Computed values

Task: estimate the r2SCAN+D3(BJ) result for Hg₄At₃Br₅ in Cm.
Answer: theoretical density 6.956 g/cc, average distance from each atom to its closest neighbor 2.558 Å, cell parameter a 27.17 Å, b lattice parameter 4.626 Å, lattice parameter c 7.217 Å and conventional unit-cell parameter β 105.4 deg

Task: estimate the r2SCAN result for Au₅W in Cmmm (at the lattice parameters of WIr₅).
Answer: calculated band gap 0.00 eV

Q: What does PBEsol give for CoMnO3 in R-3?
A: The min. optical phonon freq. at Γ (imag. as negative) is 165.3 1/cm.

Q: What does PBEsol give for B2 CsI (P = 1 GPa)?
A: The Hill shear modulus is 10.39 GPa, the VRH-averaged elastic modulus E is 26.12 GPa, the C11 is 30.66 GPa, the C12 is 11.52 GPa and the C44 is 10.98 GPa.
As measured, CsI (CsCl type, Pm-3m) at ambient pressure has a C12 of 6.59 GPa (single crystal, 286 K, adiabatic). As measured, CsI (Pm-3m) at ambient pressure has a C11 of 27.37 GPa (single crystal, 4.2 K) and a C44 of 6.2 GPa (single crystal, 298 K, adiabatic). As measured, CsI (cubic, Pm-3m) at ambient pressure has a shear modulus of 7.1 GPa (293 K, polycrystalline average calculated from single-crystal elastic data) and a Young's modulus of 18 GPa (293 K, polycrystal average from single-crystal data).

Q: What does r2SCAN give for ordered Mg₀.₇₅Zn₀.₂₅O in Pmmm (-3% axial strain in the [010] direction)?
A: The V/N is 9.3 A^3/atom.

Task: estimate the r2SCAN+D3(BJ) result for VMoSSe3 in P3m1 (remark: without LO-TO splitting).
Answer: highest Γ-point phonon frequency 435 1/cm

Task: estimate the rigid-ion Morse (force field) result for post-perovskite MgGeO₃ in Cmcm (+1.5% axial strain in the [010] direction).
Answer: V/N 9.5 A^3/atom
As measured, unstrained MgGeO3 (C2/c) has a volume of 10.88 Å³/atom (293 K, diffraction).

Task: estimate the HSE06 result for LaSnN in P4/nmm.
Answer: calculated band gap 0.00 eV

Task: estimate the vdW-DF3-opt2 result for Ti4NiAu in P4/mmm.
Answer: V/N 15.6 A^3/atom

Task: estimate the r2SCAN result for ordered In₀.₅Ga₂.₅N₂As in P1.
Answer: average distance d_avg from Ga to the 2 nearest atoms 1.991 Å

Task: estimate the HSE06 result for Cu₂GeS₂Se in Imm2 (+0.5% isotropic strain within the (001) plane).
Answer: energy difference ΔE with respect to the unstrained lattice 0.278 meV per atom and mean in-plane normal stress in the tension-positive convention 0.452 GPa

Q: What does PBEsol give for Ru₂TaMg in P4/mmm?
A: The V/N is 15.1 A^3/atom.

Q: What does PBEsol give for Ti4Pt4SnSi3 in P-43m?
A: The electron effective mass m* is 0.58 m₀.

Q: What does MACE-MPA-0 (machine-learned potential) give for MoCa₃O₆ in C2/m?
A: The V/N is 13.5 A^3/atom.

Q: What does PBEsol give for ZnYP in P6̄m2 (at the lattice parameters of YCuP) (remark: doubtful)?
A: The Drude ħω_p (rms average over x, y and z) is 1.841 eV, the bare in-plane plasma frequency ω_p,ab is 1.896 eV, the c-axis Drude plasma frequency is 1.725 eV and the c-axis resistivity scaling figure of merit (ρ_0λ) is 79.33 10⁻¹⁶ Ω m².

Q: What does PET-OMat-S (machine-learned potential) give for Sc₂Y₂Ge₂N in I4/mmm (remark: without LO-TO splitting)?
A: The highest Γ-point phonon frequency is 504 1/cm.

Q: What does HSE06 give for CaFe2Al3 in P4/mmm?
A: The V/N is 16.7 A^3/atom.

Q: What does PET-MAD-S 1.6 (machine-learned potential) give for HfWNbC₃ in P3m1?
A: The min. optical phonon freq. at Γ (imag. as negative) is 91.99 1/cm.

Q: What does PBEsol give for CdCN₂ in I4̄2d (at the lattice parameters of ZnCN₂) (remark: doubtful: a control may not isolate what it is meant to, or may not be quite as described)?
A: The ε_∞ (isotropic average) is 4.311.

Q: What does B3LYP give for AuKCsP in P2₁/m (P = 2 GPa)?
A: The calculated smallest valence-to-conduction band gap at the same k-point is 1.822 eV.

Task: estimate the r2SCAN result for Sn₆S₂Se₃Te in P2/m.
Answer: mean Sn-site bond distance (CN = 6) 3.003 Å

Task: estimate the PBEsol result for Ga₂CdHf in P4/mmm (remark: without LO-TO splitting).
Answer: highest Γ-point phonon frequency 196 1/cm

Q: What does PBEsol give for InB₃P₂Sb₂ in P4̄m2?
A: The C33 is 190.9 GPa, the C44 is 78.96 GPa, the Poisson's ratio ν_H in the Hill approximation is 0.233, the hardness (Vickers, empirical estimate) is 9.920 GPa, the longitudinal wave speed c_L in a polycrystal is 5.963 km s⁻¹ and the transverse sound velocity v_t of the polycrystalline aggregate is 3.520 km s⁻¹.

Q: What does optB88-vdW give for Ba2CuNiO4 in C2/m (-2% biaxial strain in the (001) plane)?
A: The magnetic moment per atom is 0.12 Bohr magnetons per atom.

Q: What does PBEsol give for ZnRbP in P6₃/mmc?
A: The calculated smallest valence-to-conduction band gap at the same k-point is 0.714 eV.

Task: estimate the r2SCAN+D3(BJ) result for Br₂ICl in C2/m (-3% isotropic strain within the (001) plane).
Answer: min. optical phonon freq. at Γ (imag. as negative) 38.03 1/cm

Q: What does AM05 give for Nb₂AlTiO₈ in C222 (remark: doubtful: it includes the strain energy of another functional's geometry)?
A: The E_mix (ref. TiNbO₄ and AlNbO₄, both I4̄m2) is -17.13 meV per atom.

Task: estimate the r2SCAN+D3(BJ) result for Zn₃CaO₄ in Amm2 (remark: doubtful: it includes the strain energy of another functional's geometry).
Answer: formation energy -1.95 eV per atom

Q: What does SevenNet-l3i5 (machine-learned potential) give for Fe₂P in I4/mcm (remark: without LO-TO splitting)?
A: The highest Γ-point phonon frequency is 495 1/cm.

Q: What does evGW0@r2SCAN give for MgAgGaSe3 in Cm?
A: The calculated band gap is 1.59 eV.

Q: What does DSH give for SrPtH2 in R-3m?
A: The calculated smallest valence-to-conduction band gap at the same k-point is 2.152 eV.

Task: estimate the PBEsol result for Zn₂MgSe₂Te in P3m1.
Answer: V/N 25.6 A^3/atom